Calculated properties

Task: estimate the DFT-r2SCAN result for Bi7Al8Mo(BO3)16 (C2) (remark: the magnetic order is undecided).
Answer: net spin moment 0.0 μB per atom

Q: What does r2SCAN+rVV10 give for yttrium zinc telluride (Y₄ZnTe₃) (R-3m, No. 166)?
A: The K0 is 64 GPa.

Task: estimate the DFT-r2SCAN result for a neutral Zn vacancy in wurtzite-derived Zn2SbN3 (Cmc21) (Zn-rich).
Answer: formation enthalpy 3.3 eV

Q: What does DFT-r2SCAN give for spinel Ni₂CoO₄ (Fd-3m, No. 227)?
A: The elongation of the equilibrium crystal shape is 1, the ECS flatness is 1, the weighted surface energy γ̄ (Wulff shape) is 1.482 J m⁻², the formation energy at a particle size of 5 nm is -1.123 eV/atom and the Wulff crystal sphericity is 0.96.

Task: estimate the DFT-r2SCAN result for intermetallic BaMg₁₀Al₂ (Fmmm, No. 69).
Answer: average energy of a set of vacancies 0.97 eV

Q: What does DFT-r2SCAN give for palladium germanide (Pd₈Ge) (I4/mmm, No. 139)?
A: The calculated density is 11.51 g/cm³, the formation energy with respect to competing phases is 42 meV/atom, the E_coh per atom is 4.24 eV/atom and the DOS at the Fermi level is 1.16 per eV per atom.

Task: estimate the DFT-r2SCAN result for RbAg₂SbS₄ (P3₂21, No. 154).
Answer: V/N 27 Å³/atom
When RbAg2SbS4 (P3221) is measured, the volume is 26.49 Å³/atom (diffraction).

Q: What does DFT-r2SCAN give for intermetallic La₂Au₆Sn (P-3m1, No. 164)?
A: The V/N is 23 Å³/atom.

Q: What does DFT-r2SCAN give for a (100) slab of cobalt aluminum silicide (CoAlSi) (P2₁/m, No. 11) (non-spin-polarized)?
A: The work function Φ is 4.5 eV.

Task: estimate the DFT-HSE06 result for La2Mg2GeO7 (P-421m).
Answer: theoretical smallest direct band-gap energy Eg,dir 5.39 eV and theoretical fundamental gap including spin–orbit effects 5.35 eV

Q: What does r2SCAN+rVV10 give for a chalcopyrite MgSnAs₂(101) slab (I-42d, No. 122)?
A: The surface energy γ is 0.8 J m⁻².

Task: estimate the r2SCAN+rVV10 result for FeSn23Ge8Te32 (Cm).
Answer: calculated density 6.28 g/cm³, formation energy with respect to competing phases 33 meV/atom, E_coh per atom 3.27 eV/atom and DOS at the Fermi level 0.00 per eV per atom

Q: What does DFT-r2SCAN give for an intermetallic CaNi₄Sn₂(100) slab (I4/mcm, No. 140) (non-spin-polarized)?
A: The surface energy γ is 1.2 J m⁻².

Q: What does r2SCAN+rVV10 give for In31ZrTe16S32 (Cm)?
A: The formation energy from the elements is -0.6 eV/atom.

Q: What does DFT-r2SCAN give for cuspidine-type Nd₄Ga₂O₉?
A: The formation energy from the elements is -3.2 eV/atom.

Q: What does r2SCAN+rVV10 give for scandium selenide (Sc₃Se₄) (Cmmm, No. 65)?
A: The calculated density is 4.77 g/cm³, the formation energy with respect to competing phases is -10 meV/atom, the E_coh per atom is 5.33 eV/atom and the DOS at the Fermi level is 0.29 per eV per atom.

Task: estimate the a hybrid's calculation of manganese's light (HSE06 ΔSCF on r2SCAN+U's structure, scaled to measurement) result for scheelite-type CaMoO₄.
Answer: emission energy Eem of Mn²⁺ 2.272 eV

Task: estimate the r2SCAN+rVV10 result for scandium sulfide (Sc₆S₅) (C2/m, No. 12).
Answer: formation energy from the elements -2.0 eV/atom

Task: estimate the DFT-r2SCAN result for a Seᵢ center in Zr₇O₈N₄ (P1, No. 1) (remark: with the framework broken).
Answer: Se–host binding energy for a single guest atom -4.47 eV

Q: What does DFT-r2SCAN give for intermetallic Ti₈Rh₇Al₁₅ (Imm2, No. 44)?
A: The formation energy from the elements is -0.8 eV/atom.

Task: estimate the DFT-r2SCAN result for a neutral V_N center in titanium copper nitride (Ti₃CuN) (Cmcm, No. 63) (under nitrogen-rich conditions).
Answer: formation enthalpy 4.9 eV

Q: What does r2SCAN+rVV10 give for lanthanum oxide (La₂O) (P4/mmm, No. 123)?
A: The formation energy from the elements is -2.1 eV/atom.

Q: What does DFT-r2SCAN give for a neutral Bi vacancy in BiMoO4 (Cmcm)?
A: The total magnetic moment change ΔM upon vacancy formation is 0.00 μ_B.

Task: estimate the DFT-r2SCAN result for intermetallic SrPd₂In₅ (Immm, No. 71).
Answer: K0 66 GPa